DFT results

compound  symmetry  system  method  remark  highest-frequency Γ mode without LO–TO splitting [cm^-1]  measured
LuCuGe  P63/mmc, hexagonal  lattice fixed to that of LuCuSi  DFT (PBEsol)  without LO-TO splitting  281  -
wolframite indium tantalate  -  -  PET-OMat-S (machine-learned potential)  without LO-TO splitting  781  highest zone-centre phonon 829 cm⁻¹ (powder, Raman scattering)
NaAlSnO4  I-4  -  DFT (PBEsol)  without LO-TO splitting  782  -
Pb2SnBr6  R-3m, rhombohedral  under 4 GPa pressure  r2SCAN+rVV10  without LO-TO splitting  185  -